- Bi2RuFeO6 (R3), +2.4% uniaxial strain along [0001]: DFT-r2SCAN density of states within about 0.2 eV of the Fermi energy 0.593 states/eV per atom, spin polarization around the Fermi energy 3.15 %, highest spin moment of any atom 3.924 Bohr magnetons
- ordered InP₀.₅Sb₀.₅ (R3m): DFT-PBEsol density of states within about 0.2 eV of the Fermi energy 0.055 states/eV per atom
- Cu₂HgSiSe₄ (I4̄): DFT-PBEsol (remark: doubtful: it includes the strain energy of another functional's geometry) E_form -0.26 eV per atom
- NbSiC2 (P3m1): DFT-PBE density 4.851 g/cm3, average nearest-neighbor distance ⟨dNN⟩ 1.973 Å, lattice parameter a 3.233 Å, c-axis length 10.96 Å, mean distance between the niobium site and the 4 closest atoms 2.076 Å
- Hf₃SnO₈ (P4̄m2): WC calculated Eg 2.70 eV
- BaGeAs₂ (P3m1): r2SCAN+D3(BJ) average vF 2.350 10⁵ m/s
- Na3LiNb4O12 (C2), -1.5% biaxial strain in the (001) plane: DFT-PBEsol atomic volume 13.1 Å³ per atom
- SnSSe, two-dimensional (2D) nanosheet, +1.5% biaxial strain in its plane: DFT-PBE (remark: doubtful) harmonic mean of the directional hole effective masses 0.983 m_e
- TaMoN₂ (R3̄m): DFT-PBE atomic volume 10.5 Å³ per atom
- Cs₂AgGaCl₆ (P3̄m1), +2.4% uniaxial strain along [0001], other dimensions held: HSE06@PBE calculated minimum vertical band gap 3.949 eV
- TlYS₂ (R3̄m): DFT-PBEsol minimum optical phonon frequency ω_min at the Γ point (imaginary modes negative) 49.85 cm-1
- Hf₂TiSiO₈ (I4̄m2), +2% biaxial strain in the (001) plane, other dimensions held: DFT (LDA) average nearest-neighbor distance ⟨dNN⟩ 1.790 Å, shortest Ti nearest-neighbour distance 1.789 Å, longest Ti–X distance (X = first-shell neighbor) 1.789 Å
- ordered KCl₀.₅Br₀.₅ (Cm): DFT-r2SCAN E_form -2.15 eV per atom
- HfTiO4 (R-3m): SevenNet-l3i5 (machine-learned potential) E_form -3.11 eV per atom; vs expt.: HfTiO4 (orthorhombic alpha-PbO2 type, disordered, Pbcn): formation enthalpy = -2034 kJ/mol (powder, 298 K, oxide-melt solution calorimetry with tabulated oxide enthalpies)
- Na₅Sr₂As₃ (I4/mmm): MACE-MPA-0 (machine-learned potential) (remark: without LO-TO splitting) maximum zone-center phonon frequency (no LO-TO splitting) 184 cm-1
- cubic perovskite lead metastannate (Pm3̄m): DFT-PBE electron band mass 0.23 m_e
- ordered Na₀.₅Li₀.₅Se (P3m1), on the lattice of NaLiS2: HSEsol calculated minimum vertical band gap 1.232 eV
- wurtzite beryllium telluride (P6₃mc), -2.25% biaxial strain in the (0001) plane: PET-OMat-S (machine-learned potential) E_strained − E_unstrained 10.48 meV atom⁻¹, average in-plane stress (tensile positive) -3.436 GPa
- ZrSiC2 (P63mc): PET-OMAD-S (machine-learned potential) atomic volume 13.2 Å³ per atom
- lead titanate (PbTiO₃) (Amm2): r2SCAN+rVV10 (remark: doubtful: it includes the strain energy of another functional's geometry) E_form -2.65 eV per atom; vs expt.: PbTiO3 (distorted CaTiO3 type, P4mm): formation enthalpy = -286.5 kcal/mol (298 K)
- NiW (Pmm2), -1.5% biaxial strain in the (001) plane, other dimensions held: PET-OMat-S (machine-learned potential) E_strained − E_unstrained 10.70 meV atom⁻¹, average in-plane stress (tensile positive) -8.774 GPa
- SnMgSe₂ (P4mm), at 4 GPa: rev-vdW-DF2 density 5.403 g/cm3, average nearest-neighbor distance ⟨dNN⟩ 2.713 Å, mean distance between the selenium site and the 4 closest atoms 2.750 Å
- In₂GaP₃ (Imm2): PET-MAD-S 1.6 (machine-learned potential) (remark: without LO-TO splitting) maximum zone-center phonon frequency (no LO-TO splitting) 358 cm-1
- WSeTe (P6̄m2), +3% biaxial strain in the (0001) plane: PBE+D3(BJ) lattice strain perpendicular to the (0001) planes -1.200 %
- HfPtS₄ (P2/m), -1.5% biaxial strain in the (100) plane: r2SCAN+D3(BJ) harmonic mean of the directional hole effective masses 0.654 m_e, E_strained − E_unstrained 4.930 meV atom⁻¹, average in-plane stress (tensile positive) -2.515 GPa
- TiWIr₃Ni₃ (Pmm2): DFT-PBE atomic volume 13.4 Å³ per atom
- w-aluminum nitride, +0.8% biaxial strain in the (10-10) plane: HSEsol calculated minimum vertical band gap 5.735 eV; vs expt.: unstrained AlN (adamantine, P63mc): band gap = 6.2 eV (300 K)
- Al₇Te₁₀ (R32), +1% biaxial strain in the (10-10) plane, other dimensions held: PET-OMat-S (machine-learned potential) E_strained − E_unstrained 0.783 meV atom⁻¹, average in-plane stress (tensile positive) 0.336 GPa
- AlNbO4 (P21/c): DFT-PBEsol lattice parameter a 4.811 Å, unit cell dimension b 4.863 Å, c-axis length 4.817 Å, density 5.421 g/cm3, average nearest-neighbor distance ⟨dNN⟩ 1.916 Å, cell angle beta (conventional cell) 91.78 degrees
- InGaNSb (P3m1): PET-OMat-S (machine-learned potential) G_VRH 18.02 GPa, Young's modulus E in the Hill approximation 49.38 GPa, C11 90.41 GPa, C12 56.99 GPa, C13 39.65 GPa, C33 116.1 GPa
- VNbCN (R3m): DFT-PBE density of states within about 0.2 eV of the Fermi energy 0.435 states/eV per atom, average vF 4.470 10⁵ m/s
- TiCrCSi (R3m), -4.5% uniaxial strain along [0001], other dimensions held: DFT-r2SCAN density of states within about 0.2 eV of the Fermi energy 0.777 states/eV per atom, average vF 2.391 10⁵ m/s, E_strained − E_unstrained 24.86 meV atom⁻¹, σ (uniaxial, tension positive) -15.50 GPa